Formula, Symmetry, System, Functional, Remark, Result, experiment
Mg2Co2Sn, P4/mbm, -, SevenNet-l3i5 (machine-learned potential), -, bulk modulus 77 GPa, -
Mn6FeAlO2, Fm-3m, -, DFT-PBEsol, -, elastic stiffness coefficient c44 37.22 GPa; largest single-site spin moment (m_max) 2.838 μB; Hill-averaged Poisson ratio 0.296; polycrystalline P-wave velocity 4.785 km s⁻¹; polycrystalline transverse sound velocity 2.578 km s⁻¹; Debye temperature from elastic constants 381.5 K, -
BeCaO2, I-42d, -, hybrid DFT (HSE06), -, ρ 3.313 g/cc; mean NN distance 1.827 Å; length of lattice vector a 5.013 Å; c-axis length 6.468 Å; mean Ca-site bond distance (CN = 4) 2.308 Å, -
Ruddlesden-Popper Ba4Pb3O10, -, -, SevenNet-0 (machine-learned potential), -, polycrystalline shear modulus in the Voigt-Reuss-Hill approximation 52.63 GPa; modulus of elasticity (Hill average) 131.8 GPa; elastic stiffness coefficient c11 177.3 GPa; elastic stiffness coefficient c12 37.92 GPa; elastic stiffness coefficient c13 47.74 GPa; elastic stiffness coefficient c33 177.6 GPa, -
Sn2SeTe, -, sheet, sX-LDA, -, electron affinity (EA) 3.57 eV, -
TaPd, P4/nmm, -, hybrid DFT (HSE06), -, electronic density of states near the Fermi level (within about 0.2 eV) 0.335 states/eV per atom; mean Fermi velocity ⟨v_F⟩ 7.214 10⁵ m/s, -
RuO2, P4_2/mnm, -, optB88-vdW, -, electronic density of states near the Fermi level (within about 0.2 eV) 0.595 states/eV per atom, -
Nb2Ru, I4/mcm, -, SevenNet-l3i5 (machine-learned potential), -, polycrystalline shear modulus in the Voigt-Reuss-Hill approximation 9.06 GPa; modulus of elasticity (Hill average) 26.73 GPa; elastic stiffness coefficient c11 215.9 GPa; elastic stiffness coefficient c12 208.7 GPa; elastic stiffness coefficient c13 152.5 GPa; elastic stiffness coefficient c33 198.8 GPa, -
Hf2PtNiSi4, Pm, -1.5% isotropic strain within the (001) plane, DFT (r2SCAN), -, electronic density of states near the Fermi level (within about 0.2 eV) 0.247 states/eV per atom; strain energy E_s 4.941 meV per atom; direction-averaged in-plane stress σ_ip (positive for tension) -3.526 GPa, -
Sc2C, P-3m1, -, optB88-vdW, -, reflectivity at 589 nm 37.76 %; 589 nm refractive index 2.732; k at 589 nm 1.905; 193 nm refractive index 1.339; k at 193 nm 1.982, -
scheelite CaWO4, -, +1% isotropic strain within the (100) plane, DFT-PBEsol, -, CBM effective mass 3.31 m_0, -
Cu2HgGeS4, Ama2, -, MGGAC, -, electronic density of states near the Fermi level (within about 0.4 eV) 0.332 states/eV per atom, -
Mg5La, P4/mmm, -, HSEsol, -, electronic density of states near the Fermi level (within about 0.2 eV) 0.375 states/eV per atom, -
FeNiSb, P-62m, -, MS-PBEl, not the ground state, electronic density of states near the Fermi level (within about 0.2 eV) 0.623 states/eV per atom; spin polarization near the Fermi level -34.77 %; largest single-site spin moment (m_max) 2.392 μB, -
Hg3Zn2S5, R3m, -1% isotropic strain within the (11-20) plane, DFT (r2SCAN), -, strain energy E_s 1.580 meV per atom; direction-averaged in-plane stress σ_ip (positive for tension) -1.033 GPa, -
SrAuAs, P-6m2, -, DFT (LDA), -, volume 23.7 A^3/atom, -
Rb2TeO2F4, I4/m, -, DD-r2SCANH, -, calculated bandgap 8.49 eV, -
NiCo2Pd, P3m1, -, rMS-RPBEl, doubtful: it includes the strain energy of another functional's geometry, heat of formation 0.05 eV/atom, -
Tl2PbBr4, C2/m, "uniaxial strain ∥ [100]: -3.6%, transverse dimensions constant", DFT (r2SCAN), -, reciprocal of the direction-averaged inverse hole effective mass 0.422 m_0, -
Hf2NbAl, Cmcm, uniaxially strained by -3% along [001], PBEsol+DMFT, -, calculated bandgap 0.00 eV, -
MgSb2O6, P-31m, -, hybrid DFT (HSE06), -, heat of formation -1.77 eV/atom, "MgSb2O6 (P42/mnm): formation enthalpy -1733 kJ/mol (at 298 K, from the Gibbs energy and entropy)"
Cu2ZnHfS4, P-42m, -, PET-OMAD-S (machine-learned potential), -, bulk modulus 83 GPa, -
Mo4IrRhCu2, P4/mmm, -, hybrid DFT (HSE06), -, volume 14.0 A^3/atom, -
Zr2PbP, P63/mmc, -, DFT (r2SCAN), -, length of lattice vector a 3.716 Å; c-axis length 14.62 Å; ρ 7.992 g/cc; mean NN distance 2.701 Å; shortest Pb nearest-neighbour distance 3.108 Å; longest center-to-vertex distance in the Pb coordination polyhedron 3.108 Å, -
Tl4MnSnF12, R-3m, +0.5% biaxial strain in the (0001) plane, DFT (r2SCAN), -, reciprocal of the direction-averaged inverse hole effective mass 2.152 m_0; largest single-site spin moment (m_max) 2.768 μB; strain energy E_s -0.095 meV per atom; direction-averaged in-plane stress σ_ip (positive for tension) 0.140 GPa, -
In4NAs3, P3m1, lattice fixed to that of In4NP3, AM05, -, electronic density of states near the Fermi level (within about 0.2 eV) 0.084 states/eV per atom, -
In3Ag2Co2Sb3, P3m1, at a pressure of 8 GPa, hybrid DFT (HSE06), -, electronic density of states near the Fermi level (within about 0.2 eV) 0.323 states/eV per atom, -
Cd6ZnS2Se5, R3m, -3.6% isotropic strain within the (0001) plane, DFT (r2SCAN), -, length of lattice vector a 4.082 Å; c-axis length 75.26 Å; ρ 5.498 g/cc; mean NN distance 2.539 Å; shortest Se nearest-neighbour distance 2.436 Å; longest center-to-vertex distance in the Se coordination polyhedron 2.635 Å, -
Cr3MnSe8, R-3m, -4.5% isotropic strain within the (0001) plane, vdW-DF2, -, magnetization M 0.80 μB/atom, -
Ni3Bi2Te2, C2/m, -, DFT (r2SCAN), -, volume 20.9 A^3/atom, -
Ga2SeS, Cm, uniaxially strained by -2% along [100], vdW-DF2, -, calculated smallest valence-to-conduction band gap at the same k-point 1.716 eV, -
CaMgMo2N6, P1, -2% isotropic strain within the (010) plane, PET-OMAD-S (machine-learned potential), -, strain energy E_s 4.480 meV per atom; direction-averaged in-plane stress σ_ip (positive for tension) -2.648 GPa, -